DFT results

Calculations on PrNiAs (space group P63/mmc) with r2SCAN yield a volume of 20 Å³ per atom.
Calculations on CaGeN (space group P4/nmm) with r2SCAN yield a volume of 16 Å³ per atom.
Calculations on calcite-type VBO3 (space group R-3c) with r2SCAN+U+rVV10 yield a volume of 9 Å³ per atom. When it is measured, the volume is 8.64 Å³/atom (diffraction).
Calculations on gamma-brass Au5Cd8 with r2SCAN yield a volume of 19 Å³ per atom.
Calculations on Sr2CoO3 (space group Immm) with r2SCAN yield a volume of 14 Å³ per atom.
Calculations on HfVGe (space group I4/mmm) with r2SCAN yield a volume of 17 Å³ per atom.
Calculations on CdZnGe2P4 (space group I-4) with HSE06 yield a volume of 21 Å³ per atom.
Calculations on Zn2AuAlS4 (space group I-42m) with HSE06 yield a volume of 20 Å³ per atom.
Calculations on Sc3Ni2Si3 (space group Cmcm) with r2SCAN yield a volume of 16 Å³ per atom. In the lab, Sc3Ni2Si3 (Cmcm) shows a volume of 15.80 Å³/atom (diffraction).
Calculations on LaTaON2 (space group Fmmm) with r2SCANh yield a volume of 13 Å³ per atom.
Calculations on Mg7Pd2Ga2 (space group C2/m) with r2SCAN yield a volume of 18 Å³ per atom.
With PBEsol, we obtain for ZrMo3N4 (space group Pm-3m) a volume of 10 Å³ per atom.
Calculations on LiYSiO4 (space group P21/c) with r2SCAN yield a volume of 12 Å³ per atom.
With PBEsol, we obtain for Y3NiGe2 (space group Pnma) a volume of 22 Å³ per atom.
With PBEsol, we obtain for Zn3Ta2O8 (space group C2/c) a volume of 12 Å³ per atom. Experiment gives Zn3Ta2O8 (C2/c) a volume of 12.26 Å³/atom (diffraction).
With r2SCAN0, we obtain for BaDy2O4 (space group Pnma) a volume of 15 Å³ per atom.
Calculations on BaPdGe (space group P213) with r2SCAN yield a volume of 26 Å³ per atom.
With HSE06, we obtain for Cd2SnSiAs4 (space group I-4) a volume of 26 Å³ per atom.
Calculations on La4Ir2I3 (space group P-3m1) with r2SCAN+rVV10 yield a volume of 33 Å³ per atom.
With r2SCANh, we obtain for Sr2VO4 (space group I4/mmm) a volume of 13 Å³ per atom.
With r2SCANh, we obtain for chalcopyrite CuAlS2 a volume of 18 Å³ per atom. When it is measured, the volume is 18.38 Å³/atom (diffraction).
With r2SCAN, we obtain for Ca2Pt3Sn5 (space group Cmc21) a volume of 22 Å³ per atom.
Calculations on LaRu2P2 (space group I4/mmm) with r2SCAN yield a volume of 18 Å³ per atom.
Calculations on Sr8AgN4 (space group R-3m) with r2SCAN+rVV10 yield a volume of 28 Å³ per atom.
With r2SCAN, we obtain for ScZnGe (space group P63/mmc) a volume of 18 Å³ per atom.
With r2SCAN, we obtain for PrAuSn (space group P63mc) a volume of 25 Å³ per atom.
With r2SCAN+rVV10, we obtain for K2PtS2 (space group Immm) a volume of 24 Å³ per atom. When it is measured, the volume is 23.82 Å³/atom (diffraction).
Calculations on Sn2OF5 (space group C2/m) with r2SCAN yield a volume of 14 Å³ per atom. Experimentally, Sn2OF5 (C2/m) has a volume of 14.19 Å³/atom (293 K, diffraction).
Calculations on Zr3TiO8 (space group P1) with r2SCANh yield a volume of 11 Å³ per atom.
Calculations on AlCr4S8 (space group F-43m) with r2SCAN yield a volume of 19 Å³ per atom.
Calculations on Ca7Mo4O19 (space group C2/m) with HSE06 yield a volume of 12 Å³ per atom.
With r2SCAN, we obtain for Mg4AgZn (space group I422) a volume of 20 Å³ per atom.